{"compound": "C15 Fe2Zr", "method": "r²SCAN+D4", "volume [Å³/atom]": 14.8, "experimental value": "volume = 14.83 Å³/atom (diffraction)"}
{"compound": "EuMnO3", "space_group": "Pnma", "method": "LAK", "volume [Å³/atom]": 11.6, "experimental value": "volume = 11.67 Å³/atom (diffraction)"}
{"compound": "EuIr2Si2", "space_group": "I4/mmm", "method": "r²SCAN+D3", "remark": "in its own antiferromagnetic order", "net magnetization [μB per atom]": 0.00}
{"compound": "scheelite-type BaMoO4", "space_group": "I4_1/a", "method": "RPBE", "ε(0)": 12.6, "experimental value": "static permittivity = 9.3 (ceramic, microwave frequency)"}
{"compound": "P2S6Zn2", "space_group": "C2/m", "system": "on the r2SCAN+rVV10 structure", "method": "LC-ωPBE", "computed electronic band gap [eV]": 8.23, "experimental value": "band gap = 3.5 eV"}
{"compound": "karrooite (MgO5Ti2)", "space_group": "Cmcm", "method": "vdW-DF-cx", "bulk modulus B0 [GPa]": 169, "experimental value": "bulk modulus = 158 GPa (karrooite (pseudobrookite type), disordered cations, K' fixed at 4, high-pressure X-ray diffraction)"}
{"compound": "chalcopyrite AgAlSe2", "space_group": "I-42d", "method": "PBE0", "computed electronic band gap [eV]": 2.95, "experimental value": "band gap = 2.55 eV (chalcopyrite)"}
{"compound": "Ge3Ru2", "space_group": "P-4c2", "method": "HSEsol", "unit-cell edge length a [Å]": 5.667, "unit-cell parameter c [Å]": 9.160, "experimental value": "a = 5.709 Å (tetragonal Ru2Si3 type, x-ray diffraction)"}
{"compound": "paraelectric SbSI", "space_group": "Pnma", "method": "DFT-HSE06", "high-frequency dielectric constant ε∞": 7.31, "experimental value": "SbSI (phase not stated): electronic permittivity = 10 (along c, 295 K)"}
{"compound": "rocksalt CeS", "method": "DFT-PBEsol", "net magnetization [μB per atom]": 0.00}
{"compound": "β-brass (CuZn)", "space_group": "Pm-3m", "method": "r²SCAN0", "volume [Å³/atom]": 12.6, "experimental value": "volume = 12.77 Å³/atom (diffraction)"}
{"compound": "F4LiY", "space_group": "I4_1/a", "method": "HSE06+D3", "computed electronic band gap [eV]": 10.45, "experimental value": "band gap = 10.0 eV (scheelite)"}
{"compound": "CsCl-type CsI", "method": "HSE06+D3", "ΔEf [eV per atom]": -1.77, "experimental value": "formation enthalpy = -346.6 kJ/mol (298 K)"}
{"compound": "BaMn2P2", "space_group": "I4/mmm", "method": "BEEF-vdW", "remark": "in its own antiferromagnetic order", "net magnetization [μB per atom]": 0.00}
{"compound": "spinel Ag2MoO4", "method": "DFT-r2SCAN", "volume [Å³/atom]": 14.4, "experimental value": "volume = 14.45 Å³/atom (298 K, diffraction)"}
{"compound": "K2Mo2O7", "space_group": "P-1", "method": "PBE0", "remark": "of the electrons alone, at long wavelengths", "refr. index": 1.70, "birefringence Δn": 0.182}
{"compound": "hexagonal close-packed Os", "method": "DFT-PBEsol", "bulk modulus B0 [GPa]": 435, "experimental value": "bulk modulus = 399 GPa (powder, room-temperature compression)"}
{"compound": "B2 CoHf", "space_group": "Pm-3m", "method": "r²SCAN0", "net magnetization [μB per atom]": 0.50}
{"compound": "NaSb", "space_group": "P2_1/c", "system": "on the r2SCAN+rVV10 structure", "method": "DFT-HSE06", "computed electronic band gap [eV]": 0.90, "experimental value": "band gap = 0.8 eV (monoclinic, approximate)"}
{"compound": "Ba3ClInS4", "space_group": "I4/mcm", "method": "DFT-PBE", "unit-cell parameter c [Å]": 14.547, "experimental value": "a = 8.361, c = 14.381 Å (296 K, diffraction)"}
{"compound": "T′-CuNd2O4", "method": "optB88-vdW", "remark": "4f moments left out", "net magnetization [μB per atom]": 0.01}
{"compound": "BiITe", "space_group": "P3m1", "method": "HSEsol", "computed smallest direct band-gap energy Eg,dir [eV]": 1.67, "experimental value": "BiITe (P-3m1): band gap = 0.38 eV"}
{"compound": "CaSiN2", "space_group": "Pbca", "method": "DFT (LDA)", "unit-cell edge length a [Å]": 5.053, "b [Å]": 10.054, "unit-cell parameter c [Å]": 14.683, "experimental value": "a = 5.123, b = 10.207, c = 14.823 Å (150 K, X-ray diffraction, on the paper's own axes)"}
{"compound": "brucite H2MgO2", "method": "RPBE", "remark": "it relaxed far from the starting structure", "shear modulus of a randomly oriented polycrystal [GPa]": 12.9, "isotropic modulus of elasticity E [GPa]": 31.0, "Poisson's ratio (polycrystalline average)": 0.197, "elastic stiffness constant C11 [GPa]": 111, "elastic stiffness constant C12 [GPa]": 30.5, "elastic stiffness constant C13 [GPa]": 1.0, "experimental value": "shear modulus = 35.8 GPa (Brillouin elastic constants), C11 = 156.7 GPa (brucite, trigonal, single crystal, 300 K, Brillouin scattering), C12 = 44.4 GPa (brucite (CdI2-type, trigonal), single crystal, 300 K, Brillouin spectroscopy), C13 = 12 GPa (brucite, trigonal, single crystal, 300 K, Brillouin scattering)"}